Computed values

We ran r2SCAN on Y4Ti3WSi4 [P-42m, tetragonal] (spin-unpolarized) and found that its cell volume per atom is 20.2 A^3/atom.
When Tl3NbS4 [I-43m, cubic] is calculated with r2SCAN with spin-orbit coupling, the CB-edge spin splitting Δ_c from r2SCAN is 0.000 meV, the r²SCAN conduction-band-edge Rashba constant is 0.00 eV Å and the ΔE_valley (VBM, r2SCAN) is 0.000 meV.
When BaGeCl4 [P21, monoclinic] is calculated with vdW-DF-cx, the heat of formation is -1.85 eV per atom.
In experiments on SnO2 (P42/mnm), the volume is 11.97 Å³/atom (diffraction). When columbite-type SnO2 is calculated with r2SCAN, the cell volume per atom is 11.9 A^3/atom.